Simulation summary

compound & space group & measured & theory & remark & result \\
\hline
Zr₄Fe₄Ge₇ (zirconium iron germanide) & I4/mmm, No. 139 & - & r2SCAN & - & maximum on-site magnetic moment 2.31 Bohr magnetons; magnetisation μ_0M 0.00 T; unsigned degree of spin polarisation at E_F 0.00 %; min(E_non-FM) − E_FM -42 meV per magnetic atom \\
Nb-Cr-Co compound NbCrCo₂ & F-43m, No. 216 & - & r2SCAN & - & maximum on-site magnetic moment 2.08 Bohr magnetons; magnetisation μ_0M 1.11 T; unsigned degree of spin polarisation at E_F 65 %; min(E_non-FM) − E_FM 69 meV per magnetic atom \\
Ta-Mo-Fe compound Ta₂MoFe₆ & R-3m, No. 166 & - & r2SCAN & - & maximum on-site magnetic moment 2.61 Bohr magnetons; magnetisation μ_0M 1.39 T; unsigned degree of spin polarisation at E_F 22 %; min(E_non-FM) − E_FM 19 meV per magnetic atom \\
RuO(NO₃)₂ & P4bm, No. 100 & - & r2SCAN+rVV10 & - & maximum on-site magnetic moment 0.46 Bohr magnetons; min(E_non-FM) − E_FM -52 meV per magnetic atom \\
murdochite (PbCu₆O₈) & - & - & r2SCAN+U & - & maximum on-site magnetic moment 0.62 Bohr magnetons; magnetisation μ_0M 0.00 T; min(E_non-FM) − E_FM -52 meV per magnetic atom \\
Nb₄VN₅ (niobium vanadium nitride) & P6₃/mmc, No. 194 & - & r2SCAN & - & maximum on-site magnetic moment 1.41 Bohr magnetons; magnetisation μ_0M 0.00 T; unsigned degree of spin polarisation at E_F 0.00 %; min(E_non-FM) − E_FM -88 meV per magnetic atom \\
Fe-Co-Rh compound Fe₃Co₂Rh₃ & Cmmm, No. 65 & - & r2SCAN & - & maximum on-site magnetic moment 3.28 Bohr magnetons; magnetisation μ_0M 1.79 T; unsigned degree of spin polarisation at E_F 43 %; min(E_non-FM) − E_FM 184 meV per magnetic atom \\
NaCaCoF₆ (sodium calcium cobalt fluoride) & P-31c, No. 163 & - & r2SCAN+U & the magnetic order is undecided & maximum on-site magnetic moment 3.16 Bohr magnetons; magnetisation μ_0M 0.00 T; min(E_non-FM) − E_FM -0.5 meV per magnetic atom \\
Tl₂NiF₆ (thallium nickel fluoride) & F-43m, No. 216 & - & r2SCAN & - & maximum on-site magnetic moment 1.68 Bohr magnetons; magnetisation μ_0M 0.00 T; min(E_non-FM) − E_FM -27.8 meV per magnetic atom \\
BiRuO₄ (bismuth ruthenium oxide) & Cmcm, No. 63 & - & HSE06 & - & maximum on-site magnetic moment 1.33 Bohr magnetons; magnetisation μ_0M 0.00 T \\
Mn-Co-Ni compound Mn₄Co₄Ni & P-3m1, No. 164 & - & r2SCAN & - & maximum on-site magnetic moment 3.60 Bohr magnetons; magnetisation μ_0M 2.37 T; unsigned degree of spin polarisation at E_F 51 % \\
AgInO(AsO₄) & C2/c, No. 15 & - & r2SCAN+rVV10 & - & maximum on-site magnetic moment 0.39 Bohr magnetons; magnetisation μ_0M 0.00 T; min(E_non-FM) − E_FM -33 meV per magnetic atom \\
iron(II) thiocyanate (Fe(SCN)₂) & C2/m, No. 12 & ordered moment = 4.95 μB (for Fe, 10 K, neutron powder diffraction) & r2SCAN+rVV10 & - & maximum on-site magnetic moment 3.22 Bohr magnetons; magnetisation μ_0M 0.00 T; min(E_non-FM) − E_FM -15 meV per magnetic atom \\
La₃Y₂Si₅ (lanthanum yttrium silicide) & Cmcm, No. 63 & - & r2SCAN & - & maximum on-site magnetic moment 0.09 Bohr magnetons; magnetisation μ_0M 0.00 T; unsigned degree of spin polarisation at E_F 0.00 %; min(E_non-FM) − E_FM -8 meV per magnetic atom \\
Ru₂VO₄F₂ & Pbcn, No. 60 & - & r2SCAN+U & the magnetic order is undecided & maximum on-site magnetic moment 1.44 Bohr magnetons; magnetisation μ_0M 0.00 T; unsigned degree of spin polarisation at E_F 0.00 %; min(E_non-FM) − E_FM -39 meV per magnetic atom \\
ZnSc2CrO6 & P1 & - & r2SCAN+U & - & maximum on-site magnetic moment 1.68 Bohr magnetons; magnetisation μ_0M 0.21 T; min(E_non-FM) − E_FM 2 meV per magnetic atom \\